Simulation summary

Calculations on Y2NiSiO6 (P4/mmm) with PBE yield a magnetic moment of 0.06 μB/atom.

With r²SCAN, we obtain for LaSbAl2O6 (I-42m) a direction-averaged hole mass mh (harmonic mean) of 0.971 mₑ.

Calculations on ordered In₀.₅Ga₀.₅AlO₃ (R3) with SevenNet-0+D3(BJ) (machine-learned potential) yield a volume of 9.8 Å^3/atom.

Calculations on C₅Si₃Ti₂ (P3m1) (under uniaxial strain of +2.4% in the [11̄00] direction) with PBE (remark: doubtful) yield a direction-averaged hole mass mh (harmonic mean) of 0.682 mₑ.

Calculations on BrTa₂ (C2/m) with r²SCAN yield a density of states N(E) averaged over approximately EF ± 0.2 eV of 0.733 states/eV per atom and an average band velocity magnitude at EF of 3.829 10⁵ m/s.

In experiments on Ga2Zr (Cmmm), the volume is 17.69 Å³/atom (diffraction). With PBEsol, we obtain for Ga₂Zr (Fddd) a volume of 18.1 Å^3/atom.

Calculations on As₂MgSn (R3m) (under uniaxial strain of +0.75% in the [112̄0] direction) with PBE (remark: doubtful) yield a density of states N(E) averaged over approximately EF ± 0.2 eV of 0.078 states/eV per atom.

Calculations on O₅SbTa (I4mm) with PET-OMAD-S+D3(BJ) (machine-learned potential) yield a lowest ω_opt(Γ) (< 0 if imaginary) of -146.3 cm⁻¹.

Calculations on AlBN₂ (P3m1) (under uniaxial strain of +2.4% in the [0001] direction, other dimensions fixed) with CHGNet 0.3.0 (machine-learned potential) (remark: without LO-TO splitting) yield a maximum zone-center phonon frequency (no LO-TO splitting) of 928 cm⁻¹.

Calculations on CaCu₃Zn₂ (Cmmm) (under uniaxial strain of +1.5% in the [100] direction) with SCAN (remark: doubtful: the k-mesh, or the interpolation on it, may be too coarse) yield a density of states N(E) averaged over approximately EF ± 0.2 eV of 0.428 states/eV per atom.

Calculations on CoFeMnPt (Pmmm) with r²SCAN+rVV10 (remark: doubtful: it includes the strain energy of another functional's geometry) yield a ΔHf of -0.13 eV atom⁻¹.

With PET-MAD-S 1.6+D3(BJ) (machine-learned potential), we obtain for PtS₄Sn (C2/m) a lowest ω_opt(Γ) (< 0 if imaginary) of 97.31 cm⁻¹.

With PBEsol, we obtain for CoMnTe₂ (P3̄m1) a ρ_calc of 8.338 g/cc, a mean NN distance of 2.621 Å, a unit-cell edge length c of 5.556 Å and a mean distance d_avg of the 8 nearest atoms from the Co site of 2.638 Å.

With LDA, we obtain for CuI₄In (P3̄m1) (+2.4% (0001) biaxial strain) a density of states N(E) averaged over approximately EF ± 0.4 eV of 0.784 states/eV per atom, a strain energy per atom of 5.734 meV atom⁻¹ and a mean in-plane stress (negative in compression) of 1.207 GPa.

With PBE, we obtain for Pb₂SnSr (P4/mmm) (P = 1.5 GPa) a theoretical electronic band gap of 0.00 eV.

Calculations on AgIn₂KSe₄ (I4̄) (P = 2 GPa) with HSEsol (remark: doubtful: the step to a band edge, which was taken from another method's bands, may not hold here) yield a theoretical electronic band gap of 0.84 eV.

Calculations on PbCaH4 (Pmn21) with r²SCAN yield a volume of 13.0 Å^3/atom.

With GFN1-xTB (tight binding), we obtain for ordered Si₀.₅Ge₀.₅ (P1) (P = 5 GPa) a volume of 19.8 Å^3/atom.

With PBE+U, we obtain for Ni2Ga4O9 (Pbam) a magnetic moment of 0.13 μB/atom.

With AM05, we obtain for N₂OTi₂ (Cmc2₁) (+1.5% (010) biaxial strain) a theoretical min. direct gap of 2.133 eV.

Calculations on ordered Cd₀.₅Hg₀.₅Se₀.₅Te₀.₅ (P3m1) (under +4.5% shear between [0001] and [112̄0]) with PBEsol yield a strain energy per atom of 2.023 meV atom⁻¹ and a τ of 0.446 GPa.

Calculations on TaGe (P63/mmc) with PBE yield a volume of 22.3 Å^3/atom.

With PBE+D3(BJ), we obtain for O₃Sn₂Zn (Cmm2) a volume of 17.1 Å^3/atom.

With AM05, we obtain for HfSi (Cmmm) (started as Amm2) a theoretical electronic band gap of 0.00 eV.